First-principles data

formula & symmetry & case & method & remark & top optical phonon [cm⁻¹] & measured \\
\hline
Be2Cd2Se3Te & Pm & - & GGA-PBEsol & without LO-TO splitting & 484 & - \\
Sn5C & P-6m2 & - & PET-OMAD-S (machine-learned potential) & without LO-TO splitting & 491 & - \\
HfAu2 & P6/mmm & in the HfCu2 lattice & N12 & without LO-TO splitting & 277 & - \\
Sr3CaBr8 & I4/mmm & +1.5% uniaxial strain along [001] & PET-MAD-S 1.6 (machine-learned potential) & without LO-TO splitting & 164 & - \\
KSrMg4 & F-43m & - & r²SCAN & without LO-TO splitting & 222 & - \\
TiIrPtAu & Pmmm & - & HSE06 & without LO-TO splitting & 199 & - \\
ScTaO4 & C2/c & -3.6% biaxial strain in the (001) plane, other dimensions held & r²SCAN & without LO-TO splitting & 875 & - \\
In6P3AsSb2 & P3m1 & - & r²SCAN & without LO-TO splitting & 317 & - \\
Ni3Ge & P6_3/mmc & -2.4% axial strain in the [1-100] direction & GGA-PBEsol & without LO-TO splitting & 310 & - \\
MgYCu4 & F-43m & - & PET-OMat-S (machine-learned potential) & without LO-TO splitting & 257 & - \\
In3B2As5 & I-4m2 & - & GGA-PBEsol & without LO-TO splitting & 546 & - \\
GaMoO4F & P4/nmm & pressurized to 8 GPa & HSE06 & without LO-TO splitting & 1064 & - \\
Na2Cu2TiTe4 & C2/m & - & GGA-PBEsol & without LO-TO splitting & 234 & - \\
SrO2 & C2/c & (001) biaxial strain, ε = -2.25% & r²SCAN & without LO-TO splitting & 910 & unstrained SrO2 (I4/mmm): highest zone-centre phonon 865 cm⁻¹ (powder, Raman) \\
Ag2ZnPbS4 & I-4 & (001) biaxial strain, ε = -1.5% & PET-OMat-S (machine-learned potential) & without LO-TO splitting & 279 & - \\
ordered PtSe1.5Te0.5 & P3m1 & pressurized to 2 GPa & optPBE-vdW & without LO-TO splitting & 205 & - \\
MoN & P6_3/mmc & +1% strain along the [0001] axis, no transverse cell relaxation & HSE12s & without LO-TO splitting & 645 & - \\
Mg4Cl3FAt4 & I-42m & - & r2SCAN+D3(BJ) & without LO-TO splitting & 329 & - \\
LiTlTiF6 & P312 & - & PET-OMat-S (machine-learned potential) & without LO-TO splitting & 566 & - \\
GaAl2NP2 & Imm2 & pressurized to 6 GPa & r²SCAN & without LO-TO splitting & 747 & - \\
Ta3W2Co & P4/mmm & - & GGA-PBEsol & without LO-TO splitting & 216 & - \\
Cu2ZnPbSe4 & I-4 & pressurized to 4 GPa & PET-OMat-S (machine-learned potential) & without LO-TO splitting & 226 & - \\
B5N4Sb & I-4 & - & r²SCAN & without LO-TO splitting & 1004 & - \\
Li2BaSiS4 & I-42m & in the Li2RaSiS4 lattice & GGA-PBEsol & without LO-TO splitting & 493 & - \\
CaYC4 & Cmmm & - & N12 & without LO-TO splitting & 1829 & - \\
Cd2Mg3ZnO6 & P1 & - & HSE06 & without LO-TO splitting & 553 & - \\
TaCr2 & Fd-3m & -1% uniaxial strain along [111] & PET-OMAD-S (machine-learned potential) & without LO-TO splitting & 374 & - \\
Ba4PI4Br & C2/m & (100) biaxial strain, ε = +1.6% & r²SCAN & without LO-TO splitting & 202 & - \\
AuC4N3 & Ima2 & - & rVV10 & doubtful: it relaxed to a cell whose proportions differ from the given one's by over 8%; without LO-TO splitting & 2222 & - \\
delafossite AgInO2 & - & -1% axial strain in the [11-20] direction & SOGGA & without LO-TO splitting & 606 & unstrained AgInO2 (3-layer polytype, R-3m): highest zone-centre phonon 614 cm⁻¹ (powder, Raman) \\
ordered Ba0.75Ca0.25 & P-6m2 & - & SevenNet-0 (machine-learned potential) & without LO-TO splitting & 99 & - \\
SrPbCu2P2 & P-3m1 & in the SrPbCu2As2 lattice & GGA-PBEsol & without LO-TO splitting & 216 & - \\